compound; symmetry; system; observed; functional; remark; result
cubic ZrFe2Si; Fm-3m; neutral Zr vacancy defect, 32-atom cell; -; SCAN; doubtful: the moment doesn't fit the electron count, so bands are partly filled on this k-mesh; "net spin magnetic moment per cell 21.33 μ_B; largest on-site spin moment 2.396 μ_B"
Zr2CuAl5; Pbam; Ta substituting for Zr, 1 in 8; -; r2SCAN; -; substitution energy E_sub 1.05 eV
tetragonal Hf2Sn; I4/mmm; (001) facet, 9.6 Å film; -; r2SCAN; -; "average nearest-neighbor distance 2.987 Å; extent of the slab's atomic coordinates along the surface normal 7.713 Å; shortest nearest-neighbor distance 2.975 Å"
rhombohedral Ac2SH4; R-3m; P-for-S substitution, 1 in 7; -; r2SCAN0; -; "calculated largest gap near EF 2.340 eV; calculated occupied-unoccupied gap 2.123 eV; net spin magnetic moment per cell 1 μ_B; largest on-site spin moment 0.630 μ_B"
Hf2CSe MAX phase; -; (11-20) facet, 8.5 Å film; -; HSEsol; -; calculated band gap 0.00 eV
InGaZnO4; R3m; Rh substituting for Ga, 1 in 4; undoped InGaZnO4 (R-3m): band gap = 3.27 eV (powder, optical gap); B1WC; -; "calculated largest gap near EF 1.961 eV; calculated occupied-unoccupied gap 1.961 eV; net spin magnetic moment per cell 2 μ_B; largest on-site spin moment 1.420 μ_B"
orthorhombic HfV3O8; Pmmm; Fe-for-vanadium substitution (site 1 of 3), 1 in 9; -; HSE06; doubtful: it includes the strain energy of another functional's geometry; substitution energy E_sub 4.28 eV
tetragonal AgCuAl3; I4mm; neutral Cu vacancy defect, 45-atom cell, from the pure elements; -; r2SCAN; -; E_f 0.73 eV
monoclinic Au4In4Te7Se; Cm; -; -; MACE-MPA-0+D3(BJ) (machine-learned potential); -; "shear sound speed (polycrystalline) 1.234 km/s; elastic Debye temperature θD 129.1 K"
tetragonal Ti3WCu2; P4/mmm; -; -; HSE06; -; bulk modulus B 147 GPa
hexagonal Hf2IrAl3; P6_3/mmc; (10-10) facet, 9.0 Å film; -; LDA; doubtful: it includes the strain energy of another functional's geometry; surface energy per unit area 2.04 J/m2
AlB2-type scandium diboride; -; vanadium-for-Sc substitution, 1 in 8; -; HSE06; -; N(E) within ~0.4 eV of EF 0.187 states/eV per atom
orthorhombic Si4GeSn3; Cmm2; neutral Si vacancy defect (next to 1 Ge, 2 Si and 1 Sn), 32-atom cell, from the pure elements; -; PET-OMat-S (machine-learned potential); -; E_f 0.99 eV
orthorhombic Fe3B4; Immm; C-for-B substitution (9-fold site), 1 in 20; -; PBEsol; -; substitution energy E_sub 1.78 eV
orthorhombic RbHg2InTe4; I222; (010) facet, 13.2 Å film; -; HSE06; -; surface energy per unit area 0.07 J/m2
In7AlSb8; P1; neutral Sb vacancy (site 3 of 8), 32-atom cell, from the pure elements; -; LDA; doubtful: it includes the strain energy of another functional's geometry; E_f 2.49 eV
rhombohedral Sc4Pd2Al; R-3m; -; -; HSE06; doubtful: it includes the strain energy of another functional's geometry; enthalpy of formation -0.71 eV/atom
trigonal MgCdS2; P3m1; -; -; r2SCAN0; -; "calculated largest gap near EF 3.844 eV; calculated occupied-unoccupied gap 3.844 eV"
RbKN4; C2/m; (010) surface, 4.4 Å film; -; r2SCAN; -; "average nearest-neighbor distance 1.706 Å; extent of the slab's atomic coordinates along the surface normal 2.417 Å; shortest nearest-neighbor distance 1.161 Å"
hexagonal Ca3PtGa3Sn2; P-62m; (10-10) facet, 12.5 Å film; -; r2SCAN+SOC; -; N(E) within ~0.2 eV of EF 0.466 states/eV per atom
reidite (zirconium silicate); I4_1/a; Ge-for-Si substitution, 1 in 8; undoped ZrSiO4 (phase not stated): band gap = 6.5 eV; HSE06; -; "calculated largest gap near EF 5.998 eV; calculated occupied-unoccupied gap 5.998 eV"
Ti4Al3; P63/m; (0001) surface, 11.2 Å film; -; r2SCAN; -; workfunction 4.32 eV
rhombohedral ZnPS3; R-3; ultrathin sheet, 1 layer; -; HSE06+D3; -; E_vac − E_CBM 3.31 eV
orthorhombic MnFe2Ni3; Amm2; (010) facet, 5.2 Å film; -; BEEF-vdW; -; workfunction 4.69 eV